DFT results

With DFT-PBE, we obtain for Se substituting for I in NaAlAsI (space group Fmmm) (under +1% of biaxial strain in the (010) plane (on the ordered crystal's own axes), 12.5% Se) a cell parameter a of 6.981 Å, a length of lattice vector b of 11.00 Å, a lattice parameter c of 11.83 Å, an average distance from the impurity site to the 2 nearest atoms of 2.491 Å and a relative variation of the volume per atom of -0.686 %.
With DFT-PBEsol, we obtain for Bi₂Ba₂O₂Se₃ (space group C2/m) a cell volume per atom of 26.1 Å3/atom. As measured, Bi2Ba2O2Se3 (P21/c) has a volume of 26.45 Å³/atom (295 K, diffraction).
With r²SCAN+rVV10, we obtain for a (001) thin film of MgO (ca. 8 Å thick, outermost magnesium exchanged for nickel) a CBM depth below vacuum of 3.67 eV.
Calculations on YNaS₂ (space group R3̄m) with HSE06@PBE yield a calculated bandgap energy of 3.37 eV. When YNaS2 (R-3m) is measured, the band gap is 4.01 eV (doped, band edge in photoluminescence excitation).
With DFT-PBEsol, we obtain for the point defect Y_La in La (space group I4/mmm) (1 in every 36 substituted) a substitution energy E_sub of 0.05 eV.
Calculations on the point defect V_Mo⁰ in 2H-MoSe₂ (space group P6₃/mmc) (molybdenum-rich, 24 atoms/cell) with PBE+D3(BJ) yield a formation energy of 5.28 eV.
With DFT (LDA), we obtain for the point defect V_Pb⁰ in PbSnGe₂Se₄ (space group Pm) (pure-element reservoirs, 32-atom supercell) a formation energy of 2.41 eV.
Calculations on the (112̄0) face of CoPtSi₄ (space group R3̄m) (7.7 Å thick film) with rev-vdW-DF2 (remark: doubtful: it includes the strain energy of another functional's geometry) yield a surface energy γ of 1.54 J/m².
With DFT (LDA), we obtain for ordered PdGe₀.₅Si₀.₅ (space group Cm) an electronic DOS in a window of about ±0.4 eV centered on the Fermi energy of 0.265 states/eV per atom.
With DFT-PBEsol, we obtain for the (10-10) surface of MnSb (space group P63/mmc) (10.3 Å film) an average nearest-neighbor distance of 2.671 Å, a film thickness (nucleus to nucleus) of 9.281 Å and a minimum interatomic distance of 2.651 Å.
Calculations on the point defect V_Cl⁰ (2-fold site) in HfCl₄ (space group P1̄) (chlorine-rich, 30 atoms/cell) with r²SCAN+rVV10 (remark: doubtful: it includes the strain energy of another functional's geometry) yield a formation energy of 4.30 eV.
With PBEsol+D3(BJ), we obtain for corundum-type Ga₂O₃ a cell volume per atom of 9.7 Å3/atom. In the lab, Ga2O3 (C2/m) shows a volume of 10.44 Å³/atom (273 K, diffraction).